According to DFT-r2SCAN, antiperovskite Mn₃GaC (space group Pm3̄m) (lattice parameters set to Mn₃GaN values) has a density of states within about 0.2 eV of the Fermi energy of 0.683 states/eV per atom, a DOS spin polarization near E_F of -4.61 % and a highest spin magnetic moment among all atomic sites of 2.836 Bohr magnetons. As measured, unstrained Mn3GaC (Pm-3m) has an ordered moment of 1.54 μB (powder, for Mn, 150 K, neutron diffraction).
According to DFT (LDA), CoB (space group Pnma) (+1.6% biaxial strain parallel to (001)) (remark: doubtful) has a density of states within about 0.2 eV of the Fermi energy of 0.192 states/eV per atom.